Calculated properties

* CaYCu2Sn2 in P-3m1: AM05 formation enthalpy -0.52 eV per atom
* CdAl4Sb4Te in R3m: DFT-HSE06 (remark: doubtful: it includes the strain energy of another functional's geometry) formation enthalpy -0.33 eV per atom
* Sr2Nb2O7 in C2/m: MS2 (remark: doubtful: it includes the strain energy of another functional's geometry) formation enthalpy -3.06 eV per atom
* RuIrCo in P3m1: TM (remark: doubtful: it includes the strain energy of another functional's geometry) formation enthalpy 0.05 eV per atom
* Pd2AuTe6 in P-31m: r2SCAN+rVV10 formation enthalpy -0.25 eV per atom
* C4Se6 in P21/c: HSE06+D3(BJ) (remark: doubtful: it includes the strain energy of another functional's geometry) formation enthalpy 0.63 eV per atom
* CsLaSTe in R3m: DFT-HSE06 formation enthalpy -1.86 eV per atom
* Pt2NiRu3 in R3m: DFT-PBEsol formation enthalpy 0.63 eV per atom
* LaAu4Cd3 in P4/mmm: BLYP (remark: doubtful: it includes the strain energy of another functional's geometry) formation enthalpy -0.31 eV per atom
* ZrSn2Te6 in P-31c: r2SCAN+rVV10 (remark: doubtful: it includes the strain energy of another functional's geometry) formation enthalpy -0.39 eV per atom
* VMoNi12In2 in I4/mmm: DFT-r2SCAN formation enthalpy -0.11 eV per atom
* TaC in P63/mmc, starting from the wurtzite structure: DFT-PBEsol formation enthalpy -0.45 eV per atom; vs observed: TaC (Fm-3m): formation enthalpy = -144.1 kJ/mol (compiled thermochemical value)
* GaAlBSb3 in Cm: DFT-r2SCAN formation enthalpy 0.05 eV per atom
* TaPdCuIn in F-43m: DFT-HSE06 (remark: doubtful: it includes the strain energy of another functional's geometry) formation enthalpy -0.15 eV per atom
* B2CO in I-42d: MS2 (remark: doubtful: it includes the strain energy of another functional's geometry) formation enthalpy -0.94 eV per atom
* Ta3V3In2 in I4mm: DFT-r2SCAN formation enthalpy 0.02 eV per atom
* Pd2AuCoSn4 in P-3m1: mBEEF formation enthalpy -0.38 eV per atom
* Mg2ZnSb2 in P3m1: PET-MAD-S 1.6 (machine-learned potential) formation enthalpy -0.35 eV per atom
* SnIrF6 in R-3: DFT-PBEsol formation enthalpy -1.76 eV per atom
* Fe4AuGeC2 in P-6m2: DFT-r2SCAN formation enthalpy 0.23 eV per atom
* ordered Al0.2Sc0.8N in R-3m: DFT-PBEsol formation enthalpy -1.91 eV per atom
* Fe4C3O in R-3m: DFT-HSE06 (remark: doubtful: the cell isn't fully relaxed) formation enthalpy 0.43 eV per atom
* Hf2Ti2NbN5 in R-3m: TM (remark: doubtful: it includes the strain energy of another functional's geometry) formation enthalpy -1.71 eV per atom
* TaMoIr2Co4 in Amm2: DFT-r2SCAN formation enthalpy -0.20 eV per atom